Simulation summary

Formula & Space group & System & experiment & Functional & Result \\
\hline
AlGaMn & No. 129 & double counting: fixed, bands: pbesol, kelvin: 600 & - & PBEsol+DMFT at 600 K with a fixed double counting & magnetic ions' share of the states at the poorer edge of the gap by DMFT, taken as 0 if there is no gap or a wide band sets it 0.00 %; mean lasting moment of the Mn atoms by DMFT 2.26 μB \\
GeSi2O6 & No. 15 & - & - & r2SCAN meta-GGA & volume 14.0 Å³/atom \\
(010)-oriented Hg2PdEu surface & No. 63 & - & - & r2SCAN+rVV10 & work function 3.09 eV \\
(113)-oriented CdCu4Pd15 surface & No. 123 & - & - & r2SCAN meta-GGA & work function 4.86 eV \\
AcVO4 & P21/c & - & - & r2SCAN+U & shear modulus 41 GPa; Young's modulus 109 GPa \\
MoVSc & No. 74 & - & - & r2SCAN meta-GGA & formation energy 0.06 eV/atom \\
MoNb2O8 & No. 1 & - & - & HSE06 hybrid DFT & magnetic moment 0.00 μB/atom \\
NiMnSi2 & No. 4 & - & - & r2SCAN meta-GGA & lead of the lowest order, collinear or not, over parallel spins 29 meV per magnetic atom \\
In3Ir2Sc3 & No. 189 & - & - & r2SCAN meta-GGA & magnetic moment 0.00 μB/atom \\
SrCaCuP2O8 & No. 2 & - & - & r2SCAN+U & magnetic moment 0.00 μB/atom \\
(50-1)-oriented CuCo2Fe8 surface & No. 12 & - & - & r2SCAN meta-GGA & work function 3.92 eV \\
(100)-oriented Mg2Th surface & No. 227 & - & - & r2SCAN meta-GGA & surface energy 1.11 J/m2 \\
CuAsTe & No. 62 & - & - & r2SCAN meta-GGA & bulk modulus 60 GPa \\
(210)-oriented MoBa3N4 surface & No. 61 & - & - & r2SCAN meta-GGA & surface energy 0.73 J/m2 \\
Ga2GeSe & No. 122 & - & - & optB86b-vdW & volume 24.3 Å³/atom \\
NbSr2O4 & No. 139 & - & - & r2SCAN meta-GGA & shear modulus 69 GPa; Young's modulus 178 GPa \\
Ba2O5S & No. 140 & - & - & the RPA on formation and cohesion (on r2SCAN's orbitals) & formation energy by the RPA -2.32 eV per atom; cohesive energy by the RPA 4.65 eV per atom \\
SnGa4Sb2Te & No. 121 & - & - & r2SCAN+rVV10 & density 5.51 g/cm³; energy above competing phases 21 meV/atom; cohesive energy 3.15 eV/atom \\
Cr2BaAs2 & No. 139 & - & - & r2SCAN meta-GGA & volume 22.6 Å³/atom \\
Sn4Ni2Co & No. 12 & - & - & r2SCAN meta-GGA & shear modulus 55 GPa; Young's modulus 143 GPa \\
AgCdAlTe3 & Cm & - & - & G₀W₀@r2SCAN (with r2SCAN's spin-orbit coupling added) & calculated least direct gap by G0W0 with spin-orbit coupling 1.46 eV; calculated excess of the least direct gap over the band gap by G0W0 with spin-orbit coupling 0.00 eV \\
RhYGe & No. 62 & - & - & r2SCAN meta-GGA & formation energy -1.05 eV/atom \\
Ti7Al2O15 & No. 12 & - & volume 10.13 Å³/atom (diffraction) & r2SCAN meta-GGA & volume 10.4 Å³/atom \\
CeZnSn & P63/mmc & - & - & r2SCAN meta-GGA & formation energy -0.69 eV/atom \\